Simulation summary

crystal & space group & case & functional & remark & result & measured \\
\hline
ZnInPS & R3m & same cell size and shape as ZnGaPS & HSE06 & - & calculated minimum vertical band gap 1.903 eV & - \\
Cs$_{2}$F$_{6}$NaRh & Fm$\bar{3}$m & - & BLYP & - & ΔE$_{f}$ -2.6 eV/atom & - \\
Ta$_{2}$V$_{3}$Ge & R$\bar{3}$m & - & MACE-MPA-0 (machine-learned potential) & - & lowest zone-center optical phonon frequency (negative if imaginary) 106.8 cm^-1 & - \\
BiGaF6 & R-3 & -0.5% biaxial strain in the (11-20) plane & PBE0+SOC & without LO-TO splitting & ω$_{max}$(Γ) 602 cm^-1 & - \\
Ir$_{6}$Pb$_{5}$Ge & R32 & - & PBEsol & - & bulk modulus B 148 GPa & - \\
Sr$_{4}$As & Pm$\bar{3}$m & - & PBEsol & without LO-TO splitting & ω$_{max}$(Γ) 158 cm^-1 & - \\
ordered ZnSe$_{0.25}$S$_{0.5}$Te$_{0.25}$ & Cm & [100] axis strained uniaxially by +2.4% & DD-RSH-CAM & - & calculated minimum vertical band gap 1.985 eV & - \\
TaAgPtZn & I-4m2 & - & HSE06 & doubtful: it relaxed to a cell whose proportions differ from the given one's by over 8% & bulk modulus B 189 GPa & - \\
CaF2-type PtAl$_{2}$ & - & - & r2SCAN & - & ΔE$_{f}$ -1.0 eV/atom & formation enthalpy = -252 kJ/mol (quoted from the de Boer and Pretorius compilations) \\
ordered In$_{0.5}$Ga$_{0.5}$N & P3m1 & - & r2SCANh & - & calculated minimum vertical band gap 1.357 eV & In0.5Ga0.5N (alloy, wurtzite, P63mc): band gap = 1.75 eV (film, 295 K, optical absorption) \\
CsRbLiRhBr$_{6}$ & P3m1 & under biaxial strain of +3% in the (11$\bar{2}$0) plane & r2SCAN & without LO-TO splitting & ω$_{max}$(Γ) 267 cm^-1 & - \\
NiCo$_{5}$ & P2/m & - & PBEsol & - & polycrystalline P-wave velocity 6.471 km/s; shear sound speed (polycrystalline) 3.484 km/s; Debye temperature derived from elastic moduli 530.5 K & - \\
PdPtNi$_{2}$GeSi & P4mm & -2.4% [110] uniaxial strain, lateral dimensions fixed & SG4 & - & DOS within ~0.2 eV of E$_{F}$ 0.174 states/eV per atom; strain energy 8.403 meV atom⁻¹; uniaxial tensile stress (negative in compression) -9.005 GPa & - \\
MgSb$_{2}$F$_{12}$ & P$\bar{1}$ & - & r2SCAN+D3(BJ) & - & electron effective mass 0.79 m_e & - \\
AgMnInS$_{3}$ & P1 & under biaxial strain of +2% in the (001) plane & r2SCAN & - & Γ-point frequency of the computational cell's topmost phonon branch 333.0 cm^-1; maximum local spin moment 4.314 Bohr magnetons; strain energy 4.731 meV atom⁻¹; mean in-plane stress σ$_{∥}$ (positive = tensile) 1.621 GPa & - \\
Ti$_{4}$NbMo$_{3}$N$_{4}$ & I4mm & - & HSEsol & doubtful: the cells may differ in a second way, such as a distortion that only some of them made, so their differences needn't come from the stated change & ΔH$_{mix}$ relative to TiMoN (P4/nmm) and TiNbN (P4/nmm) 29.67 meV atom⁻¹ & - \\
InGa$_{2}$NPAs & P1 & - & HSE06 & - & atomic volume 19 Å3/atom & - \\
MgZn$_{2}$Cl$_{6}$ & C2/m & - & HSE06+D3(BJ) & - & electron effective mass 0.42 m_e & - \\
ordered In$_{0.8}$Ga$_{0.2}$P$_{0.2}$Sb$_{0.8}$ & R3m & - & r2SCAN & - & C33 93.43 GPa; C44 21.45 GPa; Voigt-Reuss-Hill Poisson ratio ν$_{VRH}$ 0.295; Vickers hardness (empirical model) 3.374 GPa; polycrystalline P-wave velocity 3.773 km/s; shear sound speed (polycrystalline) 2.035 km/s & - \\
C15 ZrCr$_{2}$ & - & - & PBEsol & - & DOS within ~0.2 eV of E$_{F}$ 0.681 states/eV per atom & - \\
Sn$_{2}$TiS$_{3}$Se$_{3}$ & P3m1 & - & r2SCAN+rVV10 & without LO-TO splitting & ω$_{max}$(Γ) 346 cm^-1 & - \\
ScPt$_{2}$Zn$_{3}$ & P6/mmm & under biaxial strain of +1% in the (0001) plane, other dimensions fixed & PBEsol & - & lowest zone-center optical phonon frequency (negative if imaginary) 40.75 cm^-1 & - \\
LaYO3 & R-3 & - & PBEsol & - & lowest zone-center optical phonon frequency (negative if imaginary) 123.4 cm^-1; average lattice thermal conductivity at room temperature 5.776 W/m·K; lattice thermal conductivity perpendicular to the c axis at room temperature 6.130 W/m·K; c-axis phonon thermal conductivity κ$_{ph}$ at room temperature 5.067 W/m·K; average κ$_{L}$ at room temperature (isotopically pure) 5.776 W/m·K & - \\
Z-phase TaCrN & P4/nmm & - & HSE12s & - & DOS within ~0.2 eV of E$_{F}$ 0.279 states/eV per atom; Voigt–Reuss–Hill shear modulus 219.6 GPa; modulus of elasticity (Hill average) 542.6 GPa; C11 719.1 GPa; C12 254.4 GPa; C13 151.4 GPa & - \\
RbScIn$_{2}$Cl$_{6}$ & R3 & - & HSE06 & - & lowest zone-center optical phonon frequency (negative if imaginary) 35.34 cm^-1 & - \\
K$_{2}$SrMgBi$_{2}$ & P$\bar{4}$m2 & - & PBEsol & - & ΔE$_{f}$ -0.6 eV/atom & - \\
ordered In$_{0.25}$Ga$_{0.25}$Al$_{0.5}$N & R$\bar{3}$m & - & r2SCAN & - & lowest zone-center optical phonon frequency (negative if imaginary) 119.9 cm^-1; average lattice thermal conductivity at room temperature 10.67 W/m·K; lattice thermal conductivity perpendicular to the c axis at room temperature 11.84 W/m·K; c-axis phonon thermal conductivity κ$_{ph}$ at room temperature 8.321 W/m·K; average κ$_{L}$ at room temperature (isotopically pure) 10.70 W/m·K & - \\
Y$_{4}$AsTe$_{3}$ & Cmmm & - & PBEsol & - & volumetric mass density 6.221 g/cc; average nearest-neighbor distance 2.914 angstrom; lattice parameter a 8.585 angstrom; unit-cell edge length b 12.03 angstrom; c lattice constant 4.205 angstrom; average nearest-neighbor distance at the 6-coordinate Y site 3.010 angstrom & - \\
Ga$_{3}$AlN$_{3}$As & P3m1 & - & PBEsol & - & lowest zone-center optical phonon frequency (negative if imaginary) 49.20 cm^-1 & - \\
ordered HgS$_{0.5}$Se$_{0.25}$Te$_{0.25}$ & I$\bar{4}$2m & - & TPSSh & - & calculated band gap 0.0 eV & - \\
Sr$_{2}$Bi$_{2}$S$_{7}$ & Imma & - & r2SCAN & without LO-TO splitting & ω$_{max}$(Γ) 292 cm^-1 & - \\
MgAl4As4Se & R3m & - & evGW0@r2SCAN & - & calculated band gap 2.3 eV & - \\